| Crystal | Space group | System | Method | Volume [Å³ per atom] | lab value |
|---|---|---|---|---|---|
| rhombohedral aluminum carbide | R-3m | under an applied pressure of 16 GPa | PET-OMat-S (machine-learned potential) | 10.7 | Al4C3 (R-3m) at ambient pressure: volume 11.42 Å³/atom (diffraction) |
| Ti3Ru2Os | P-3m1 | - | TPSS | 14.5 | - |
| NaInSe2 | R-3m | ε_biax = +1.2% in the (0001) plane | PBE | 25.7 | unstrained NaInSe2 (R-3m): volume 23.79 Å³/atom (diffraction) |
| ZrRuN | P4/nmm | - | PBEsol | 13.6 | - |
| GaAlP2 | P3m1 | -1% biaxial strain in the (0001) plane | PET-OMat-S+D3(BJ) (machine-learned potential) | 19.9 | - |
| ordered LiI0.5Cl0.5 | P4/mmm | - | r2SCAN | 22.5 | - |
| Mg2ZnO3 | I4/mmm | ε_biax = +1.5% in the (001) plane | PBE+D3(BJ) | 9.7 | - |
| Sc2In | P63/mmc | - | RPBE | 23.9 | - |
| rock-salt lead selenide | Fm-3m | ε_biax = -1.6% in the (001) plane | PBEsol+SOC | 27.3 | unstrained PbSe (Fm-3m): volume 28.67 Å³/atom (298 K, diffraction) |
| rock-salt AgCl | Fm-3m | - | MACE-MPA-0 (machine-learned potential) | 22.3 | volume 21.33 Å³/atom (diffraction) |
| cubic rhenium trioxide | - | under an applied pressure of 15 GPa | SevenNet-0 (machine-learned potential) | 12.9 | ReO3 (Pm-3m) at ambient pressure: volume 13.02 Å³/atom (diffraction) |
| rock-salt cesium iodide | - | - | PBEsol | 56.0 | CsI (Pm-3m): volume 47.62 Å³/atom (diffraction) |
| fluorite-type AuGa2 | - | - | MACE-MPA-0 (machine-learned potential) | 19.9 | volume 18.57 Å³/atom (diffraction) |
| body-centered cubic vanadium | - | ε_biax = +0.75% in the (110) plane | optB88-vdW | 13.4 | unstrained V (Im-3m): volume 13.85 Å³/atom (diffraction) |
| NaLiN2O6 | R-3 | - | PBEsol | 10.8 | - |
| 3C-silicon carbide | F-43m | - | Tersoff (force field) | 10.4 | volume 10.35 Å³/atom (diffraction) |